DFT results

We ran HSE on CaVZnF6 in P312 and found that its calculated Eg is 2.93 eV. When PtCa2Se in R-3m is calculated with GW (G0W0@r2SCAN), the calculated Eg is 1.58 eV. When CuPt2Nb in Pmmm is calculated with SCAN, the calculated Eg is 0.00 eV. When AlCdSiN3 in P21 is calculated with GW (G0W0@HSE06), the calculated Eg is 3.78 eV. We ran vdW-DF-cx on La2Te2S in R-3m and found that its calculated Eg is 1.05 eV. When magnesium orthogermanate in Fd-3m (pressurized to 6 GPa) is calculated with optB88-vdW, the calculated Eg is 3.36 eV. Experimentally, Mg2GeO4 (spinel, Fd-3m) has an optical gap of 5.1 eV (film, spectroscopic ellipsometry). We ran HSE on Ga2SSe2 in Imm2 and found that its calculated Eg is 2.43 eV. When cubic cadmium selenide in F-43m (uniaxial strain ∥ [110]: -1%) is calculated with mBEEF, the calculated Eg is 1.19 eV. In the lab, unstrained CdSe (sphalerite, F-43m) shows a band gap of 1.7 eV (300 K, direct). We ran HSE on Sn3PdSr2 in Cm and found that its calculated Eg is 0.00 eV. When Bi2Sr2O7 in Imma is calculated with M06-SX, the calculated Eg is 2.25 eV. When SnSr4Te5 in I4/mmm (uniaxial strain ∥ [001]: -1.5%) is calculated with HSE, the calculated Eg is 1.23 eV. We ran LDA on Ag2Na2Br3I in P4/mmm and found that its calculated Eg is 0.23 eV. When 2H-WS2 in P63/mmc is calculated with r2SCAN+rVV10, the calculated Eg is 1.10 eV. In experiments on WS2 (P63/mmc), the band gap is 1.49 eV (scanning tunnelling spectroscopy). We ran HSE on Ti6O in P-31m (biaxial ε∥ = -1%, (11-20) plane) and found that its calculated Eg is 0.00 eV. We ran HSE12s on Nb4AsP3 in C2 (+1.5% (001) biaxial strain, out-of-plane dimension fixed) and found that its calculated Eg is 0.00 eV. When In4SiGeS2Te4 in Amm2 (at 1 GPa) is calculated with HSE, the calculated Eg is 0.00 eV.